Computed values

crystal & space group & case & method & computed E$_{g}$ [eV] & experiment \\
\hline
CsKGe2F6 & Pm & - & HSE06 & 5.0 & - \\
Ca$_{6}$SnO$_{8}$ & Fm$\bar{3}$m, cubic & - & HSE06 & 4.9 & - \\
MgCd3Zn2Se6 & P3m1 & +1.6% biaxial strain in the (11-20) plane & SCAN & 1.1 & - \\
tetragonal NaAcPb2S4 (sodium actinium lead sulfide) & #139 & - & HSE06 & 1.4 & - \\
CdHgZn$_{2}$S$_{4}$ & R3m, rhombohedral & - & HSE06 & 1.7 & - \\
BeZn3Se4 & I-42m & - & r²SCAN & 2.5 & - \\
Ba$_{2}$AgP & R3m, rhombohedral & - & sX-LDA & 0.9 & - \\
Ag$_{2}$HgSiTeSe$_{3}$ & Pmn2$_{1}$, orthorhombic & - & LDA & 0.0 & - \\
rhombohedral RbLaTl2I6 (rubidium lanthanum thallium iodide) & #146 & - & optB88-vdW & 2.8 & - \\
SrCaPt$_{2}$Cd & Imm2, orthorhombic & - & HSE06 & 0.0 & - \\
MgZn$_{2}$Te$_{3}$ & Imm2, orthorhombic & - & MGGAC & 3.0 & - \\
4H-SiC & - & applied [0001]–[1$\bar{1}$00] shear of +3% & HSE06 & 3.0 & unstrained SiC (4H, P63mc): band gap 3.26 eV (below 5 K) \\
MgGeN$_{2}$ & R3m, rhombohedral & - & HSE06 & 1.5 & MgGeN2 (Pna21): band gap 4.28 eV (film, optical transmittance) \\
Zn$_{4}$TeS$_{3}$ & P6$_{3}$mc, hexagonal & - & GW (G₀W₀@PBE) & 2.7 & - \\
ZnNbF$_{6}$ & P312, trigonal & +2.4% (0001) biaxial strain, out-of-plane dimension fixed & r²SCAN & 0.0 & - \\
CdSn$_{4}$SeTe$_{4}$ & I4mm, tetragonal & - & HISS & 0.0 & - \\